Simulation summary

fluorite ZrO₂; HSE06@PBE; calculated bandgap: 5.3 eV; vs lab value: band gap = 5.8 eV (cubic fluorite, indirect)
monoclinic Ba₂SrTi₃O₉ [Pm, monoclinic], under biaxial strain of -2.4% in the (001) plane; rigid-ion Morse (force field) (remark: doubtful); volume per atom: 12 Å³ per atom
Mn3NiN [P-4m2], -2.4% biaxial strain in the (001) plane; SevenNet-l3i5 (machine-learned potential) (remark: doubtful); volume per atom: 11 Å³ per atom; vs lab value: unstrained Mn3NiN (Pm-3m): volume = 11.74 Å³/atom (diffraction)
monoclinic FePt₃Ni₂ [P2/m, monoclinic]; EAM (force field); volume per atom: 13 Å³ per atom
In2S3 [R-3m]; PBE+D3(BJ); volume per atom: 22 Å³ per atom; vs lab value: In2S3 (R-3c): volume = 21.83 Å³/atom (diffraction)
hexagonal ordered FeSn₀.₅Si₀.₅ [P-6m2, hexagonal]; r²SCAN; N(E) within ~0.4 eV of E_F: 0.575 states/eV per atom; spin polarisation of the electronic states near the Fermi level: -18.99 %; highest spin magnetic moment among all atomic sites: 2.026 μ_B
cubic ordered Sn₀.₅Si₀.₅O₂ [F-43m, cubic]; PBEsol; m_e*: 0.49 m0
orthorhombic MgCd₂ZnSe₄ [Amm2, orthorhombic], uniaxial [100] strain of -3.6%; PBEsol (remark: without LO-TO splitting); highest-frequency Γ mode without LO–TO splitting: 295 cm-1
tetragonal Sr₂BiNbO₆ [P4/mmm, tetragonal]; MACE-MPA-0 (machine-learned potential) (remark: without LO-TO splitting); highest-frequency Γ mode without LO–TO splitting: 681 cm-1
trigonal In₄B₂P₃Sb₃ [P3m1, trigonal]; PET-OMAD-S (machine-learned potential); C44: 22.62 GPa; ν (Hill average): 0.312; Vickers hardness (empirical model): 4.231 GPa; longitudinal sound velocity v_l (polycrystalline): 4.354 km s⁻¹; transverse sound velocity v_t of the polycrystalline aggregate: 2.277 km s⁻¹; elastic Debye temperature θ_D: 262.7 K
monoclinic Se₂S [C2, monoclinic], under biaxial strain of -1% in the (001) plane; PBE+D3(BJ) (remark: doubtful); static dielectric constant κ: 17
rhombohedral In₃GaAlN₅ [R3m, rhombohedral]; BLYP (remark: doubtful: the gap is so narrow that the bands may be inverted); direction-averaged hole mass m_h (harmonic mean): 0.140 m0
BaSrTi2O6 [Fm-3m], +1.5% biaxial strain in the (001) plane; GLLB-SC; calculated bandgap: 3.7 eV; vs lab value: Ba0.5Sr0.5TiO3 (alloy, Pm-3m): optical gap = 3.96 eV (film)
monoclinic MnAsTe₃ [C2/m, monoclinic], using the MnPTe₃ cell parameters; rev-vdW-DF2; N(E) within ~0.2 eV of E_F: 0.474 states/eV per atom; highest spin magnetic moment among all atomic sites: 2.566 μ_B
orthorhombic SbB₃N₄ [Pmm2, orthorhombic]; rev-vdW-DF2; density ρ: 3.271 g/cm3; avg. NN distance r_NN: 1.486 Å; cell parameter a: 2.641 Å; unit-cell edge length b: 6.529 Å; cell parameter along the c axis: 6.190 Å; avg. NN distance at the Sb site (3 neighbors): 2.254 Å
Ni3In2Bi2 [C2/m]; r²SCAN; volume per atom: 19 Å³ per atom